DFT results

With r2SCAN meta-GGA, we obtain for Na2MnIrO6 in R3 a maximum local magnetic moment of 2.42 μ_B and a magnetization of 0.00 T.
With r2SCAN meta-GGA, we obtain for EuPaCo2H6 in P4/mmm a maximum local magnetic moment of 6.65 μ_B, a magnetization of 0.22 T and an absolute DOS spin polarization at EF of 38 %.
Calculations on Na5V2F9 in Cm with r2SCAN+U yield a maximum local magnetic moment of 2.24 μ_B, a magnetization of 0.00 T and a FM stabilisation energy against the most favourable competing order of -52 meV per magnetic atom.
Calculations on CsAgMnO3 in P21/m, #11 with HSE06 hybrid DFT yield a maximum local magnetic moment of 2.61 μ_B, a magnetization of 0.00 T and a FM stabilisation energy against the most favourable competing order of -73 meV per magnetic atom.
With r2SCAN meta-GGA, we obtain for Ti3FeB5 in P-3m1, #164 (remark: the magnetic order is undecided) a maximum local magnetic moment of 2.88 μ_B, a magnetization of 0.00 T, an absolute DOS spin polarization at EF of 0.0 % and a FM stabilisation energy against the most favourable competing order of -1 meV per magnetic atom.
Calculations on FeRe2O8 in C2/m, #12 with r2SCAN+U (remark: the magnetic order is undecided) yield a maximum local magnetic moment of 3.48 μ_B, a magnetization of 0.08 T and a FM stabilisation energy against the most favourable competing order of -1 meV per magnetic atom.
Calculations on RbCuCoF7 in P21, #4 with r2SCAN+U yield a maximum local magnetic moment of 3.04 μ_B and a magnetization of 0.17 T.
With r2SCAN+rVV10, we obtain for Cs2TaCl6 in Fm-3m a maximum local magnetic moment of 0.55 μ_B, a magnetization of 0.04 T and a FM stabilisation energy against the most favourable competing order of 2 meV per magnetic atom.
With r2SCAN meta-GGA, we obtain for A-site-ordered perovskite BaLaCo2O6 a maximum local magnetic moment of 2.07 μ_B, a magnetization of 0.50 T, an absolute DOS spin polarization at EF of 43 % and a FM stabilisation energy against the most favourable competing order of 17 meV per magnetic atom. In the lab, it shows a saturation moment per atom of 0.4 μB (5 K, SQUID magnetometry).
With r2SCAN+U, we obtain for Cr3O4 in I41/amd, #141 a maximum local magnetic moment of 3.02 μ_B and a magnetization of 0.00 T.
With r2SCAN+U, we obtain for Ra2TiTcO6 in Amm2, #38 a maximum local magnetic moment of 1.54 μ_B, a magnetization of 0.00 T and a FM stabilisation energy against the most favourable competing order of -347 meV per magnetic atom.
With r2SCAN+U, we obtain for La3BiFe4O12 in Pm, #6 a maximum local magnetic moment of 3.93 μ_B, a magnetization of 0.00 T and a FM stabilisation energy against the most favourable competing order of -228 meV per magnetic atom.